Simulation summary

With r2SCAN, we obtain for Ba$_2$PtAg [P2$_1$/m] a V/N of 32.8 Å³/atom.
Calculations on Pd$_6$Ge$_2$P [Pnma] with r2SCAN yield a ΔE$_f$ of -0.49 eV/atom.
With r2SCAN, we obtain for Cs$_4$Sb$_2$O$_5$ [Cm] a magnetic moment of 0.00 μB/atom.
Calculations on the (0001) Ca$_2$Pd$_3$Ge surface [R$\bar{3}$m] with r2SCAN+rVV10 yield an E$_{vac}$ − E$_F$ of 2.83 eV.
With r2SCAN+rVV10, we obtain for CuTcO$_4$ [Cmcm] a ρ of 4.95 g/cm3 and an atomisation energy per atom of 5.00 eV/atom.
With r2SCAN, we obtain for K$_4$Y$_3$Cu$_3$S$_8$ [C2/m] a ρ of 3.41 g/cm3, an energy above the convex hull of competing phases of 17 meV atom⁻¹ and an atomisation energy per atom of 4.48 eV/atom.
With HSE06+D3, we obtain for ZrBrCl [P$\bar{3}$m1] a computed direct gap E$_g$^dir of 2.01 eV, a ρ of 5.23 g/cm3 and an energy above the convex hull of competing phases of 10 meV atom⁻¹.
Calculations on Heusler Ni$_2$MnGe with r2SCAN yield a highest magnetic moment on any atom of 3.68 μ_B, a volume magnetization μ$_{0M}$ of 1.06 T, a modulus of the electron spin polarization P(E$_F$) of 21 % and an energy change from FM to the most stable non-FM ordering of 82 meV per magnetic atom.
With r2SCAN+rVV10, we obtain for BaPbSi$_2$O$_6$ [P2$_1$] a V/N of 15.4 Å³/atom. As measured, BaPbSi2O6 (Cmcm) has a volume of 15.51 Å³/atom (296 K, diffraction).
With PBE, we obtain for CsBaAu$_2$ [Pmmn] a ΔE$_f$ of -0.54 eV/atom.
With r2SCAN, we obtain for the (100) B19 AuCd surface [Pmma] an E$_{vac}$ − E$_F$ of 4.56 eV.
With r2SCAN, we obtain for the (10-14) surface of La2ZnTiO6 [R-3] an ionization potential of 6.13 eV.